Calculated properties

Task: estimate the PBE+D3(BJ) result for NbWSSe3 [P3m1] (+2% biaxial strain in the (0001) plane).
Answer: volume 20.5 Å³ per atom

Q: What does r2SCAN give for GaB2As3 [P3m1]?
A: The volume is 16.6 Å³ per atom.

In the lab, unstrained Sb (rhombohedral beta-phase (grey arsenic type), R-3m) shows a highest zone-centre phonon of 149.2 cm⁻¹ (Raman spectroscopy).
Q: What does PET-OMAD-S (machine-learned potential) give for rhombohedral antimony [No. 166] ((0001) biaxial strain, ε = -1.5%) (remark: without LO-TO splitting)?
A: The top optical phonon is 138 cm⁻¹.

Measurements on unstrained ZnS (4-layer polytype, P63mc) find a volume of 19.81 Å³/atom (diffraction).
Task: estimate the AM05 result for 4H-ZnS [P63mc] (+0.8% biaxial strain in the (0001) plane).
Answer: volume 19.4 Å³ per atom

Task: estimate the revTPSS result for CoNi [No. 166] (remark: doubtful: it includes the strain energy of another functional's geometry).
Answer: energy relative to the P4/nmm structure 3.62 meV/atom

Q: What does PBE give for antiferroelectric orthorhombic lead hafnate ([010] axis strained uniaxially by +1%)?
A: The mean electron mass is 0.34 electron masses.

Task: estimate the PET-MAD-S 1.6 (machine-learned potential) result for KLi2BN2 [No. 139] ((110) biaxial strain, ε = +0.5%).
Answer: volume 11.7 Å³ per atom

Q: What does GFN1-xTB (tight binding) give for WSSe [No. 8] ([010] axis strained uniaxially by +1.5%)?
A: The volume is 18.0 Å³ per atom.

Q: What does PBE give for an atomically thin sheet of Y2C2IBr?
A: The calculated band gap is 0.00 eV.

Q: What does PBE give for ZrO2 [Pca21]?
A: The hole mass (harmonic mean over directions) is 1.892 m_e.

Q: What does PBEsol give for Cd4HgTe5 [No. 156]?
A: The density is 6.228 g/cm³, the mean distance to the nearest neighbour is 2.814 Å, the lattice constant a is 4.594 Å, the lattice constant c is 37.59 Å and the mean distance from the Te site to its 4 nearest neighbours is 2.815 Å.

Task: estimate the HSE06@PBE result for SnGeSeTe [No. 6] ([010] axis strained uniaxially by +1.6%).
Answer: calculated band gap 0.68 eV

Q: What does revTPSS give for Ti2MoVSi4 [No. 47]?
A: The density of states within about 0.2 eV of the Fermi level is 0.625 states/eV per atom.

Q: What does PET-OMat-S (machine-learned potential) give for alpha-TeVO4 ([100] axis strained uniaxially by +1.5%)?
A: The energy relative to the unstrained cell is 0.756 meV/atom and the uniaxial stress, positive in tension is 1.206 GPa.

Task: estimate the TPSS result for TiWC [P3m1] (+2% biaxial strain in the (10-10) plane, other dimensions held).
Answer: calculated band gap 0.00 eV

Task: estimate the r2SCAN result for Ta3WMo2 [No. 38] ([010] axis strained uniaxially by -1.5%).
Answer: lattice constant a 3.215 Å, lattice constant b 4.569 Å, lattice constant c 13.60 Å, density 15.27 g/cm³, mean distance to the nearest neighbour 2.742 Å and shortest distance from W to its first shell of neighbours 2.713 Å

Task: estimate the PBE+D3(BJ) result for W2S3Se [No. 156] ((0001) biaxial strain, ε = -0.5%).
Answer: lowest optical phonon at the zone centre (negative if imaginary) 28.89 cm⁻¹, mean electronic relative permittivity 12.05 and long-wavelength refractive index (mean over directions) 3.471

Q: What does PBE give for an atomically thin sheet of TaNbSe2S2I4 (in-plane uniaxial ε = +0.75%, ⊥ shortest lattice translation)?
A: The electron affinity is 3.61 eV.

Measurements on unstrained AgF (NaCl structure, Fm-3m) find a zone-centre TO phonon of 5.1 THz.
Task: estimate the LDA result for rock salt silver monofluoride ([001] axis strained uniaxially by -1.2%) (remark: without LO-TO splitting).
Answer: top optical phonon 236 cm⁻¹

Experiment gives unstrained AlN (zincblende, F-43m) a band gap of 5.4 eV (indirect).
Task: estimate the PBE0 result for aluminum nitride (AlN) [No. 216] ((111) biaxial strain, ε = -1%).
Answer: calculated band gap 5.27 eV

Measurements on Pt2Si (I4/mmm) find a volume of 15.49 Å³/atom (diffraction).
Task: estimate the PBE result for Pt2Si [I4/mmm].
Answer: volume 15.7 Å³ per atom

Task: estimate the PET-OMat-S (machine-learned potential) result for Mn2IrPd [No. 123] (remark: not the ground state).
Answer: lowest optical phonon at the zone centre (negative if imaginary) 116.6 cm⁻¹

Task: estimate the PET-OMAD-S (machine-learned potential) result for Hf2CB [No. 166] (remark: without LO-TO splitting).
Answer: top optical phonon 647 cm⁻¹

Task: estimate the PW91 result for Na3CuCl4 [P-43m].
Answer: volume 26.7 Å³ per atom

Task: estimate the PBE result for Cs2Au4CdS4 [No. 72].
Answer: calculated band gap 2.10 eV

Task: estimate the r2SCAN result for Mg2Bi [No. 225].
Answer: volume 29.5 Å³ per atom

Task: estimate the PBE result for Sr2ZrNbO6 [No. 123].
Answer: density of states within about 0.2 eV of the Fermi level 0.210 states/eV per atom

Q: What does r2SCAN+D3(BJ) give for Ta2WMoS8 [No. 25] ((010) biaxial strain, ε = -2%)?
A: The calculated band gap is 0.00 eV.

Q: What does PBEsol give for tetragonal lead titanium oxide?
A: The energy relative to the Pm-3m structure is -16.01 meV/atom.

Q: What does LDA give for Pt2NiZn [C2/m]?
A: The density is 16.09 g/cm³, the mean distance to the nearest neighbour is 2.606 Å, the lattice constant a is 8.527 Å, the lattice constant b is 2.721 Å, the lattice constant c is 4.661 Å and the β of the conventional cell is 100.9 °.

Q: What does optB88-vdW give for Sc3V3Bi2 [No. 38] (P = 0.5 GPa) (remark: doubtful)?
A: The density of states within about 0.2 eV of the Fermi level is 1.163 states/eV per atom.

Task: estimate the PBEsol result for zirconium mononitride (ZrN) [No. 194] ([0001] axis strained uniaxially by -0.5%).
Answer: lowest optical phonon at the zone centre (negative if imaginary) 181.4 cm⁻¹